Q: What does DFT-r2SCAN give for Zr3Cu4Zn2 in P-3m1?
A: The volume is 16 Å³ per atom.

Q: What does DFT-r2SCAN give for CsRbGa2As2O7 in Imm2?
A: The volume is 19 Å³ per atom.

Task: estimate the DFT-r2SCAN result for MoPdAu in I4mm.
Answer: volume 16 Å³ per atom

Task: estimate the DFT-r2SCAN result for Ca2FePt3Si4 in P-4m2.
Answer: volume 17 Å³ per atom

Task: estimate the DFT-r2SCAN result for ZrTi2Co in Pnma.
Answer: volume 17 Å³ per atom

Task: estimate the r2SCAN+U result for SrFe2O4 in P21/m.
Answer: volume 13 Å³ per atom
When SrFe2O4 (P21/c) is measured, the volume is 14.32 Å³/atom (diffraction).

Q: What does r2SCAN+rVV10 give for Cs2As2Te5 in P-1?
A: The volume is 39 Å³ per atom.

Q: What does DFT-r2SCAN give for LaGa3 in C2/m?
A: The volume is 22 Å³ per atom.

Task: estimate the DFT-r2SCAN result for Ti2N2S in P63/mmc.
Answer: volume 12 Å³ per atom

Q: What does r2SCAN+rVV10 give for C14H12ClNO2 in P-1?
A: The volume is 9 Å³ per atom.

Q: What does DFT-r2SCAN give for CaPd4As2 in Cmmm?
A: The volume is 18 Å³ per atom.

Q: What does DFT-r2SCAN give for Ca2La2PdPt2 in C2/m?
A: The volume is 29 Å³ per atom.

Task: estimate the r2SCAN+rVV10 result for Ba2CuO2I in P21/m.
Answer: volume 28 Å³ per atom
In the lab, it shows a volume of 28.10 Å³/atom (diffraction).

Task: estimate the DFT-r2SCAN result for Zr2ZnAl in I4/mmm.
Answer: volume 19 Å³ per atom

Q: What does r2SCAN+rVV10 give for HgPaI6 in C2/m?
A: The volume is 41 Å³ per atom.

Q: What does DFT-r2SCAN give for TlVO2F2 in P21/m?
A: The volume is 16 Å³ per atom.